- Rh2CuAl (P4/mmm), neutral Al-on-Rh antisite, 32-atom cell: DFT-r2SCAN density of states within about 0.4 eV of the Fermi level 0.664 states/eV per atom
- monoclinic Al6Ag6Ca (C2/m), Cd substitutional on Ag (site 3 of 3), sublattice concentration 1/12: DFT-r2SCAN lattice constant a 10.85 Å, lattice constant b 9.107 Å, lattice constant c 5.384 Å, mean distance from the doped site to its 12 nearest neighbours 2.982 Å, change in volume per atom 1.124 %
- trigonal Pt3Nb2S6Se4 (P3m1): DFT-HSE06 density of states within about 0.4 eV of the Fermi level 0.225 states/eV per atom
- monoclinic Ta4Zr3C7 (C2/m), Sc substitutional on Zr (site 1 of 2), sublattice concentration 1/9: DFT-PBEsol substitution energy 0.09 eV
- tetragonal Zn2Hg2Se3Te (P-4m2): DFT-HSE06 theoretical widest gap near the Fermi level 0.554 eV, theoretical gap between filled and empty levels 0.554 eV
- AlInPt4Y2, (10-10) slab, thickness: approx. 8 Å: DFT-HSE06 density of states within about 0.2 eV of the Fermi level 0.392 states/eV per atom
- orthorhombic ZnZr3N (Cmcm): DFT-PBEsol density of states within about 0.4 eV of the Fermi level 0.664 states/eV per atom
- Ta5Se8 (C2/m): HSE12s density of states within about 0.4 eV of the Fermi level 0.374 states/eV per atom
- cubic VK2Br6 (Fm-3m), (111) face, 17.6 Å thick layer: BEEF-vdW density of states within about 0.2 eV of the Fermi level 0.618 states/eV per atom, spin polarisation near the Fermi level 99.99 %, largest spin moment on one atom 1.116 μB
- TaTi2SnS8 (P2/m): r2SCAN+D3(BJ) volume 20.2 Å³/atom
- Au4PdCa5, (110) slab, roughly 8 Å in thickness, outermost Au sites occupied by Li: optPBE-vdW work function 3.32 eV
- rhombohedral AuRb2Cl (R-3m), neutral Cl vacancy, supercell size: 28 atoms, reference: pure elements: DFT-PBEsol defect formation energy 4.04 eV
- rammelsbergite (NiAs2) (Pnnm), (100) surface, 4.7 Å film: DFT (LDA) (remark: doubtful: it includes the strain energy of another functional's geometry) surface energy 1.71 J/m2
- Ga7P3As2Sb2 (Cm), Ge substituting for Ga (site 3 of 7), 7.14% Ge: DFT-HSE06 theoretical widest gap near the Fermi level 0.772 eV, theoretical gap between filled and empty levels 0.000 eV
- tetragonal Nb4Ta (I4/m), (001) face, 9.8 Å thick layer: DFT-HSE06 theoretical band gap 0.00 eV
- angelellite (Fe4As2O11) (P-1): r2SCAN+rVV10 (remark: not the ground state) largest spin moment on one atom 4.044 μB; vs experimental value: ordered moment = 3.34 μB (for Fe, neutron powder diffraction)